DFT results

According to r²SCAN, CrAl6 (Cmcm, No. 63) has a maximum atomic magnetic moment μ_max of 1.67 μB, a volume magnetization μ0M of 0.00 T, an absolute DOS spin polarization at EF of 0.0 % and a FM stabilisation energy against the most favourable competing order of -9 meV per magnetic atom.
At the r²SCAN level, LaZrAs (I4/mmm, No. 139) (remark: the magnetic order is undecided) shows a maximum atomic magnetic moment μ_max of 0.22 μB, a volume magnetization μ0M of 0.00 T, an absolute DOS spin polarization at EF of 0.0 % and a FM stabilisation energy against the most favourable competing order of -3 meV per magnetic atom.
According to r²SCAN, FeSnSb (Fmmm, No. 69) has a maximum atomic magnetic moment μ_max of 2.70 μB, a volume magnetization μ0M of 0.47 T, an absolute DOS spin polarization at EF of 20 % and a FM stabilisation energy against the most favourable competing order of 39 meV per magnetic atom.
At the r²SCAN+rVV10 level, MnClF (R-3m, No. 166) shows a maximum atomic magnetic moment μ_max of 4.25 μB, a volume magnetization μ0M of 0.00 T and a FM stabilisation energy against the most favourable competing order of -14 meV per magnetic atom.
According to r²SCAN, Mg2TiNi2 (P4/mmm, No. 123) has a maximum atomic magnetic moment μ_max of 0.67 μB, a volume magnetization μ0M of 0.00 T, an absolute DOS spin polarization at EF of 0.0 % and a FM stabilisation energy against the most favourable competing order of -36.5 meV per magnetic atom.
At the r²SCAN level, Co2ZnGa (I4/mmm) shows a maximum atomic magnetic moment μ_max of 1.16 μB, a volume magnetization μ0M of 0.00 T, an absolute DOS spin polarization at EF of 0.0 % and a FM stabilisation energy against the most favourable competing order of -31.1 meV per magnetic atom.
At the r²SCAN level, EuTl2Sb2 (P-3m1, No. 164) (remark: the magnetic order is undecided) shows a maximum atomic magnetic moment μ_max of 6.91 μB, a volume magnetization μ0M of 0.49 T, an absolute DOS spin polarization at EF of 27 % and a FM stabilisation energy against the most favourable competing order of 3 meV per magnetic atom.
According to r²SCAN, Mn2Ni3Sn2 (P-4m2, No. 115) has a maximum atomic magnetic moment μ_max of 3.82 μB, a volume magnetization μ0M of 0.92 T, an absolute DOS spin polarization at EF of 5 % and a FM stabilisation energy against the most favourable competing order of 35 meV per magnetic atom.
According to r²SCAN, alpha-CeIr2Si2 has a maximum atomic magnetic moment μ_max of 0.74 μB, a volume magnetization μ0M of 0.00 T, an absolute DOS spin polarization at EF of 0.0 % and a FM stabilisation energy against the most favourable competing order of -11 meV per magnetic atom.
According to r²SCAN, TiV2Ru5Ge2 (I4/mmm, No. 139) has a maximum atomic magnetic moment μ_max of 1.09 μB, a volume magnetization μ0M of 0.00 T, an absolute DOS spin polarization at EF of 0.0 % and a FM stabilisation energy against the most favourable competing order of -42 meV per magnetic atom.
At the GGA-PBE level, EuCo2P2 (I4/mmm, No. 139) shows a maximum atomic magnetic moment μ_max of 6.67 μB, a volume magnetization μ0M of 0.00 T, an absolute DOS spin polarization at EF of 0.0 % and a FM stabilisation energy against the most favourable competing order of -4 meV per magnetic atom.
At the r²SCAN+rVV10 level, rock-salt VH shows a maximum atomic magnetic moment μ_max of 0.09 μB, a volume magnetization μ0M of 0.09 T and an absolute DOS spin polarization at EF of 8 %.
According to r²SCAN, Mn3Fe6Ga3Ge2 (Pmmm) (remark: the magnetic order is undecided) has a maximum atomic magnetic moment μ_max of 3.59 μB, a volume magnetization μ0M of 1.36 T, an absolute DOS spin polarization at EF of 2 % and a FM stabilisation energy against the most favourable competing order of -6 meV per magnetic atom.
At the r²SCAN level, MoTcP (P-62m) shows a maximum atomic magnetic moment μ_max of 0.50 μB, a volume magnetization μ0M of 0.00 T, an absolute DOS spin polarization at EF of 0.0 % and a FM stabilisation energy against the most favourable competing order of -7 meV per magnetic atom.
According to r²SCAN, ZrTi2Ge (P4/mmm, No. 123) (remark: the magnetic order is undecided) has a maximum atomic magnetic moment μ_max of 0.77 μB, a volume magnetization μ0M of 0.00 T and an absolute DOS spin polarization at EF of 11 %.
According to r²SCAN+rVV10, TiSeBr (P2_1/m, No. 11) has a maximum atomic magnetic moment μ_max of 0.72 μB, a volume magnetization μ0M of 0.00 T, an absolute DOS spin polarization at EF of 0.0 % and a FM stabilisation energy against the most favourable competing order of -25 meV per magnetic atom.
At the r²SCAN level, EuFeF6 (R-3) shows a maximum atomic magnetic moment μ_max of 5.93 μB, a volume magnetization μ0M of 0.98 T and a FM stabilisation energy against the most favourable competing order of 4 meV per magnetic atom.
At the r²SCAN+rVV10 level, YZrSb (I4/mmm) shows a maximum atomic magnetic moment μ_max of 0.08 μB, a volume magnetization μ0M of 0.05 T, an absolute DOS spin polarization at EF of 21 % and a FM stabilisation energy against the most favourable competing order of 1 meV per magnetic atom.
At the r²SCAN level, Gd2O2Se (P-3m1, No. 164) shows a maximum atomic magnetic moment μ_max of 6.86 μB, a volume magnetization μ0M of 0.00 T and a FM stabilisation energy against the most favourable competing order of -6 meV per magnetic atom.
When MnO (Fm-3m) is measured, the ordered moment is 4.61 μB (for Mn, at 2 K, by neutron diffraction, on a powder). At the r²SCAN+U level, manganosite (MnO) shows a maximum atomic magnetic moment μ_max of 4.25 μB, a volume magnetization μ0M of 0.00 T and a FM stabilisation energy against the most favourable competing order of -71 meV per magnetic atom.
Experimentally, MnF2 (rutile, P42/mnm) has an ordered moment of 5 μB (for Mn). According to r²SCAN+rVV10, MnF2 (P-3m1, No. 164) has a maximum atomic magnetic moment μ_max of 4.25 μB, a volume magnetization μ0M of 0.00 T and a FM stabilisation energy against the most favourable competing order of -1 meV per magnetic atom.
According to r²SCAN, VNiPd6 (Pm, No. 6) has a maximum atomic magnetic moment μ_max of 1.60 μB, a volume magnetization μ0M of 0.03 T, an absolute DOS spin polarization at EF of 52 % and a FM stabilisation energy against the most favourable competing order of -21.6 meV per magnetic atom.
According to r²SCAN, Sm6PdCd2 (P-62m, No. 189) (remark: 4f moments left out; the magnetic order is undecided) has a maximum atomic magnetic moment μ_max of 0.13 μB, a volume magnetization μ0M of 0.02 T, an absolute DOS spin polarization at EF of 14 % and a FM stabilisation energy against the most favourable competing order of 30 meV per magnetic atom.
According to r²SCAN, PaPt3Ge (P4/nmm, No. 129) (remark: the magnetic order is undecided) has a maximum atomic magnetic moment μ_max of 0.33 μB, a volume magnetization μ0M of 0.06 T, an absolute DOS spin polarization at EF of 8 % and a FM stabilisation energy against the most favourable competing order of 3 meV per magnetic atom.